DFT results

CsHS2O7 in P-1 was studied in HISS+SOC, where its computed minimum direct energy gap equals 8.473 eV.
Within HSE06, Li$_2$SnS$_3$ (lithium tin sulfide) in Cmc2$_1$ is found to have a computed E$_{gap}$ of 3.33 eV. Experimentally, Li2SnS3 (C2/c) has a band gap of 2.38 eV.
Within MS-PBEl, Mg3CuAl3Ge2 in P-62m is found to have a mean atomic volume of 17.6 Å3/atom.
A Cs dopant on a Rb site in RbCaF$_3$ (rubidium calcium trifluoride) in P4/mbm (1/6 substitution) was studied in r2SCAN, where its computed maximum gap around the Fermi energy equals 7.559 eV and its computed HOMO-LUMO gap equals 7.559 eV. Experiment gives undoped RbCaF3 (Pm-3m) a band gap of 10.9 eV.
A N dopant on an O site (next to 2 Ta) in Ba$_2$FeTaO$_6$ (barium iron tantalate) in P4/mmm (1/24 substitution) was studied in PBEsol (remark: not the ground state), where its cell parameter a equals 3.995 Å, its unit-cell parameter c equals 8.139 Å, its average bond length at the dopant site (2 nearest neighbors) equals 1.952 Å and its volume change per atom equals -0.788 %.
Neutral antisite Hf on the Pt sublattice in HfPtPd$_2$ intermetallic in P4/mmm (32-atom supercell, referenced to the pure elements) was studied in r2SCAN, where its E$_f$ equals 2.90 eV.
Mg2RhBiO6 in R3 was studied in r2SCAN, where its cell parameter a equals 5.264 Å and its unit-cell parameter c equals 14.08 Å.
Within HSE06, a neutral vacant Ti site in Ti$_2$WGe$_2$ (titanium tungsten germanide) in P4/mbm (30 atoms/cell) is found to have an electronic density of states near the Fermi level (within about 0.4 eV) of 0.352 states/eV per atom.
Within PBEsol, the (010) surface plane of NiB (nickel monoboride) in Pnma (8.9-Å-thick slab) is found to have a γ$_{surf}$ of 2.79 J m⁻².
The (010) surface plane of RuB (ruthenium monoboride) in Immm (4.9-Å-thick slab) was studied in r2SCAN, where its work function φ equals 5.54 eV.
Within SG4, ZrTaNi$_4$Si$_4$ (zirconium tantalum nickel silicide) in Cmmm is found to have a B$_0$ of 202 GPa.
A neutral vacant Al site (site 1 of 6) in Al$_6$GaN$_3$P$_4$ in R3m (42 atoms/cell) was studied in LDA (remark: doubtful), where its total magnetization of the cell equals 0.342 μB and its largest single-site spin moment (m$_{max}$) equals 0.039 μB.
The (110) surface plane of Y$_5$CuIn$_4$ intermetallic in P4/mmm (9.9-Å-thick slab) was studied in WC (remark: doubtful: it includes the strain energy of another functional's geometry), where its γ$_{surf}$ equals 1.11 J m⁻².
A Zr dopant on a Mg site (site 1 of 2) in Mg$_2$SiO$_4$ (dimagnesium silicate) in P$\bar{3}$m1 (1/8 substitution) was studied in mBJ, where its total magnetization of the cell equals 2 μB and its largest single-site spin moment (m$_{max}$) equals 1.405 μB.
Within BEEF-vdW, a neutral La vacancy in MgLa2Pt3Sn4 in P-4m2 (30-atom cell) is found to have an electronic density of states near the Fermi level (within about 0.4 eV) of 0.503 states/eV per atom.
TlGeF2Br in P21/m was studied in rVV10, where its harmonic mean of the directional hole effective masses equals 0.850 m₀.